DFT results

Task: estimate the BLYP result for rock salt RbCl.
Answer: average volume per atom 39.7 Å³ per atom
In the lab, it shows a volume of 35.60 Å³/atom (diffraction).

Task: estimate the GFN1-xTB (tight binding) result for GaAl2As3 [I-4m2] (at 3 GPa).
Answer: average volume per atom 21.5 Å³ per atom

Task: estimate the MACE-MPA-0 (machine-learned potential) result for rock salt YN [#225].
Answer: average volume per atom 14.8 Å³ per atom
Experiment gives it a volume of 14.65 Å³/atom (diffraction).

Q: What does DFT-PBEsol give for Ni4Zn3Al [#139] (under an applied pressure of 2.5 GPa)?
A: The average volume per atom is 11.4 Å³ per atom.

Q: What does DFT (LDA) give for KCuTe [#187]?
A: The average volume per atom is 26.7 Å³ per atom.
Measurements on KCuTe (P63/mmc) find a volume of 28.57 Å³/atom (diffraction).

Task: estimate the hybrid DFT (HSE06) result for ordered Mg0.5Cd0.5S0.5Se0.5 [#160].
Answer: average volume per atom 25.8 Å³ per atom

Task: estimate the PBE0 result for Cu2ZnSiSSe3 [#8] ((001) plane strained biaxially by +1.6%).
Answer: average volume per atom 20.9 Å³ per atom

Task: estimate the GFN1-xTB (tight binding) result for CuAu-ordered Ga0.5Al0.5As [#115] (under an applied pressure of 8 GPa).
Answer: average volume per atom 20.7 Å³ per atom

Q: What does DFT-PBEsol give for SnPb3C2Ge2 [#25] ((001) plane strained biaxially by -0.8%)?
A: The average volume per atom is 23.7 Å³ per atom.

Q: What does DFT (r2SCAN) give for GaAlNAs [#31]?
A: The average volume per atom is 15.6 Å³ per atom.

Q: What does DFT (r2SCAN) give for ordered Hg0.25Cd0.75S0.5Te0.5 [#156]?
A: The average volume per atom is 30.3 Å³ per atom.

Task: estimate the DFT-PBEsol result for LiPt2Au9 [#164].
Answer: average volume per atom 16.3 Å³ per atom

Task: estimate the HISS result for ordered Mn3In0.5Ga0.5C [#225].
Answer: average volume per atom 15.0 Å³ per atom

Q: What does PET-OMat-S+D3(BJ) (machine-learned potential) give for NiO2 [#186]?
A: The average volume per atom is 10.0 Å³ per atom.

Q: What does HISS give for Y2AlSi2 [#71] ((001) plane strained biaxially by +1%)?
A: The average volume per atom is 20.4 Å³ per atom.
In the lab, unstrained Y2AlSi2 (Immm) shows a volume of 20.17 Å³/atom (diffraction).

Q: What does SevenNet-0 (machine-learned potential) give for DyTi2Co2 [#139] (remark: doubtful: it relaxed to a cell whose proportions differ from the given one's by over 8%)?
A: The average volume per atom is 16.8 Å³ per atom.

Q: What does hybrid DFT (HSE06) give for Ta2NiSi2 [#71]?
A: The average volume per atom is 13.9 Å³ per atom.

Q: What does DFT (r2SCAN) give for TiMoCu [#129]?
A: The average volume per atom is 14.5 Å³ per atom.

Q: What does PET-OMAD-S (machine-learned potential) give for Hg3STe2 [#186]?
A: The average volume per atom is 31.5 Å³ per atom.

Task: estimate the hybrid DFT (HSE06) result for ordered Ba0.5Ca0.5NiSi [#99].
Answer: average volume per atom 23.1 Å³ per atom

Q: What does hybrid DFT (HSE06) give for La2FeZnO6 [R-3]?
A: The average volume per atom is 11.6 Å³ per atom.

Task: estimate the DFT (LDA) result for AgCuCl6 [#148].
Answer: average volume per atom 20.1 Å³ per atom

Q: What does DFT (r2SCAN) give for InAl2BP4 [#160] (under an applied pressure of 16 GPa)?
A: The average volume per atom is 17.0 Å³ per atom.

Q: What does DFT (LDA) give for ordered Mg0.5Zn0.5SiSb2 [#82]?
A: The average volume per atom is 27.8 Å³ per atom.